SOGGA gives Hf5Mn4Cu (space group P4/mmm) a magnetic moment of 0.34 μB/atom. PBEsol gives MgAg2MnO4 (space group P2/m, monoclinic) ((001) biaxial strain, ε = -2.25%) a magnetic moment of 0.38 μB/atom. HSE06+D3(BJ) gives C4H10Br2CuN10 (space group P-1, triclinic) (pressurized to 8 GPa) a magnetic moment of 0.04 μB/atom. r2SCAN gives RuFe3Cd4 (space group P4/mmm, tetragonal) a magnetic moment of 1.16 μB/atom. r2SCAN predicts that NiOBr (space group Pmmn) has a magnetic moment of 0.33 μB/atom. LDA predicts that CoPt3 (space group C2/m, monoclinic) (spiral order, spins rotating in 120° steps) has a magnetic moment of 0.00 μB/atom. Experimentally, Co0.25Pt0.75 (Pm-3m) has a saturation moment per atom of 0.61 μB. LDA predicts that FePd2Ag (space group P4/mmm, tetragonal) has a magnetic moment of 0.86 μB/atom. r2SCAN+rVV10 predicts that Pt2CoAl2 (space group I4/mmm, tetragonal) has a magnetic moment of 0.38 μB/atom. LAK predicts that Co7Sn (space group Fm-3m, cubic) (ε_[110] = +0.8%, uniaxial) has a magnetic moment of 1.54 μB/atom. HISS gives HfZr3Co4Pt4In4 (space group P-43m, cubic) (spin arrangement: tetrahedral) a magnetic moment of 0.00 μB/atom. OFR2 gives CuMn2Se4 (space group Fd-3m) (spins parallel) a magnetic moment of 0.84 μB/atom. PBEsol gives Ba3SrRh2O9 (space group P-3m1, trigonal) a magnetic moment of 0.27 μB/atom. PBEsol+SOC predicts that L12 Mn3Ge (space group Pm-3m, cubic) has a magnetic moment of 1.78 μB/atom. In experiments on Mn3Ge (D0_22, I4/mmm), the saturation moment per atom is 0.23 μB (298 K, composition Mn3.4Ge). B1WC predicts that Cs2MnF5 (space group P4/mmm, tetragonal) (biaxially strained by +1.5% in the (001) plane, cell otherwise fixed) (remark: not the ground state) has a magnetic moment of 0.50 μB/atom. HISS predicts that mercury chromite (HgCr2O4) (space group I41/amd, tetragonal) ((100) biaxial strain, ε = -2%) has a magnetic moment of 0.00 μB/atom. PBEsol gives SrNdPd2As2 (space group Imm2, orthorhombic) a magnetic moment of 0.52 μB/atom. r2SCAN predicts that CrAlF6 (space group P4/mmm, tetragonal) (P4/mmm ordering, 33% unlike pairs) has a magnetic moment of 0.38 μB/atom. PBEsol gives FeCoSi (space group P63/mmc, hexagonal) a magnetic moment of 0.72 μB/atom. r2SCAN+rVV10 predicts that Mn6SiGeC2 (space group I-42m, tetragonal) (biaxially strained by +3% in the (001) plane, cell otherwise fixed) has a magnetic moment of 1.54 μB/atom. HSE06 gives CoPd2 (space group Cmcm, orthorhombic) a magnetic moment of 0.95 μB/atom. HISS predicts that LaCoGe (space group P4/nmm, tetragonal) (↑↓↑↓ spin stacking of (001) planes) has a magnetic moment of 0.00 μB/atom. LDA predicts that MnFeCo3Pt3 (space group P4mm, tetragonal) has a magnetic moment of 1.29 μB/atom. HSE06 gives IrCo2NiAl4 (space group R-3m) a magnetic moment of 0.28 μB/atom. HISS predicts that Pt2NiAgCo8 (space group P2/m, monoclinic) has a magnetic moment of 1.49 μB/atom. PBEsol predicts that CsMnOsO6 (space group P-31m, trigonal) has a magnetic moment of 0.19 μB/atom. SCAN gives Mo2IrO6 (space group P-3m1, trigonal) (pressurized to 7.5 GPa) (remark: not the ground state) a magnetic moment of 0.43 μB/atom. HSE06 predicts that FeCoRuGe (space group P3m1, trigonal) (P3m1 ordering, 33% unlike pairs) has a magnetic moment of 1.26 μB/atom. Experimentally, FeCoRuGe (F-43m) has a saturation moment per atom of 1.25 μB (5 K, isothermal magnetisation). PBEsol predicts that HfFe5 (space group F-43m, cubic) ((001) biaxial strain, ε = -2%) has a magnetic moment of 1.62 μB/atom. LDA (VWN) gives manganese disulfide (MnS2) (space group Fd-3m, cubic) (with the lattice vectors of TiS2) a magnetic moment of 0.97 μB/atom. r2SCAN+D3(BJ) gives MgTi4Ag2Zn (space group R-3m, rhombohedral) a magnetic moment of 0.35 μB/atom. WC predicts that Co5Al4 (space group I4/mmm, tetragonal) has a magnetic moment of 0.42 μB/atom. HSE06 predicts that Ir2CoPdSi2 (space group P3m1, trigonal) (biaxially strained by -3% in the (0001) plane, cell otherwise fixed) has a magnetic moment of 0.32 μB/atom.